Simulation summary

We ran SevenNet-0 (machine-learned potential) on ZrPb2CGe2 [I-4m2] (remark: doubtful: it relaxed to a cell whose proportions differ from the given one's by over 8%) and found that its lowest ω_opt(Γ) (< 0 if imaginary) is -65.49 1/cm.
When Sc3FeRh2 [P4/mmm] is calculated with vdW-DF2 (remark: doubtful: it includes the strain energy of another functional's geometry), the formation energy from the elements is -0.71 eV/atom.
We ran DFT-HSE06 on SrCaAuSb [F-43m, #216] (same cell size and shape as SrCaAuBi) and found that its computed min. direct gap is 0.673 eV.
When gamma-P3N5 [Imm2, #44] is calculated with DFT-r2SCAN, the lattice parameter a is 2.611 Å, the lattice constant b is 12.90 Å, the unit-cell parameter c is 4.420 Å, the density is 3.635 g/cm^3, the mean nearest-neighbour (NN) spacing is 1.658 Å and the minimum first-shell coordination distance d_min of N is 1.569 Å. In the lab, it shows a = 2.617 Å (powder, synchrotron XRD, on the paper's own axes) and a density of 3.65 g/cm³ (γ).